Calculated properties

Compound & Space group & Case & Theory & Remark & Result & expt. \\
\hline
B-tantalum pentoxide & - & (100) biaxial strain, ε = -1% & BEEF-vdW & - & effective mass of electrons 2.33 m_e & - \\
tetragonal Co$_{2}$B (dicobalt boride) & I4/mcm & - & HSE & doubtful: the cells may differ in a second way, such as a distortion that only some of them made, so their differences needn't come from the stated change & density of states within about 0.2 eV of the Fermi energy 0.203 states/eV per atom; spin polarization near E$_{F}$ -23.42 %; largest local magnetic moment (spin contribution) 1.659 μB & ordered moment = 0.8 μB (tetragonal CuAl2-type, for Co) \\
rhombohedral As$_{3}$CdCsO$_{6}$ & R3 & - & GGA-PBEsol & - & Voigt–Reuss–Hill shear modulus 11.58 GPa; aggregate Young's modulus Y (VRH) 30.19 GPa; C$_{11}$ 32.93 GPa; C$_{12}$ 17.64 GPa; C$_{13}$ 16.42 GPa & - \\
trigonal ZnO (zinc oxide) & P3m1 & (0001) biaxial strain, ε = +1.2% & M08-HX & - & computed E$_{g}$ 5.9 eV & unstrained ZnO (P63mc): band gap = 3.3 eV (298 K) \\